Simulation summary

| formula | symmetry | observed | functional | remark | result |
|---|---|---|---|---|---|
| tetragonal La4Ni3O10 | - | - | r2SCAN+U | the magnetic order is undecided | maximum local magnetic moment 1.41 μB; μ_0M_s 0.23 T; modulus of the electron spin polarization P(EF) 100 %; energy of the lowest non-ferromagnetic order relative to the ferromagnetic state 0.0 meV per magnetic atom |
| TiP-type ZrAs | - | - | DFT-r2SCAN | - | theoretical density 6.73 g/cm³; E_hull (compound itself excluded from the hull) -221 meV atom⁻¹; cohesive energy 5.61 eV/atom; electronic density of states at the Fermi level N(EF) 0.34 per eV per atom |
| ThZr5Pt3 | Fmm2, #42 | - | DFT-r2SCAN | - | V/N 21.2 Å³ per atom |
| RbTiF5 | Imma | - | r2SCAN+U | - | E_f -3.56 eV/atom |
| HfZrN3 | C2/m, #12 | - | PBEsol, quasi-harmonic to first order | - | direction-averaged linear CTE at room temperature from PBEsol 7.3 ppm/K; average αL (PBEsol, 300–1000 K) 8.4 ppm/K; GGA-PBEsol mean Grüneisen coefficient at room temperature 1.71 |
| RbNaV2O6 | P-1, #2 | - | DFT-r2SCAN | - | calculated Eg 3.38 eV |
| Fe8GeSi3O16 | P-4m2, #115 | - | r2SCAN+U | - | theoretical density 5.00 g/cm³ |
| CaLaScO4 | Cmc21 | - | DFT-PBE | - | magnetic moment 0.00 Bohr magnetons per atom |
| CdAsP | P4122, #91 | - | r2SCAN+rVV10 | - | theoretical density 5.17 g/cm³; E_hull (compound itself excluded from the hull) 25 meV atom⁻¹; cohesive energy 2.77 eV/atom |
| Rb2FeO3 | C2/m | - | r2SCAN+U | - | E_f -1.54 eV/atom |
| orthorhombic YFeO3 | Pnma | - | r2SCAN+U | - | largest altermagnetic band splitting 0.11 eV; avg. altermagnetic splitting ΔE_avg 0.018 eV; energy by which the lowest altermagnetic ordering is favored over its best non-AM competitor 28.2 meV per magnetic atom |
| NaPd2H2 | P6/mmm, #191 | - | DFT-r2SCAN | - | E_f -0.10 eV/atom |
| ScTi2CuB5 | P-3m1, #164 | - | DFT-r2SCAN | - | E_f -0.86 eV/atom |
| FeO(OH) | Imm2, #44 | FeO(OH) (goethite (α), Pnma): density 4.3 g/cm³ | DFT-r2SCAN | - | theoretical density 3.26 g/cm³; E_hull (compound itself excluded from the hull) 124 meV atom⁻¹; cohesive energy 4.49 eV/atom |
| Tl2Hg3Se4 | C2/c | optical gap 1.57 eV (at an unstated temperature) | DFT-r2SCAN | - | calculated Eg 1.57 eV |
| RbZnP | P63/mmc | - | HSEsol | - | calculated Eg 1.43 eV |
| AgAuS | Fddd, #70 | - | DFT-HSE06 | - | calculated minimum direct band gap 1.68 eV; calculated energy gap including spin-orbit interaction 0.72 eV |
| RuI3 | Pmmn, #59 | - | r2SCAN+rVV10 | - | V/N 33.1 Å³ per atom |
| MnFeO3 | C2, #5 | - | a study of an altermagnet's splitting in HSE06 (with r2SCAN+U's k-mesh correction) | from a coarse k-mesh | average altermagnetic splitting ⟨ΔE⟩ from HSE06 0.062 eV |
| FePdF6 | R-3, #148 | - | DFT-r2SCAN | the magnetic order is undecided | maximum local magnetic moment 3.87 μB; μ_0M_s 0.00 T |
| LiOsWO6 | Pbcn, #60 | - | DFT-r2SCAN | - | theoretical density 8.10 g/cm³; E_hull (compound itself excluded from the hull) 51 meV atom⁻¹; cohesive energy 5.69 eV/atom |
| MgZrN2 | I41/amd, #141 | - | DFT-PBE | - | magnetic moment 0.00 Bohr magnetons per atom |
| La2CoGe6 | Pm | - | DFT-r2SCAN | - | theoretical density 6.68 g/cm³; E_hull (compound itself excluded from the hull) 96 meV atom⁻¹; cohesive energy 4.46 eV/atom; electronic density of states at the Fermi level N(EF) 0.41 per eV per atom |
| GaPO4 | C2221 | - | DFT-HSE06 | - | magnetic moment 0.00 Bohr magnetons per atom |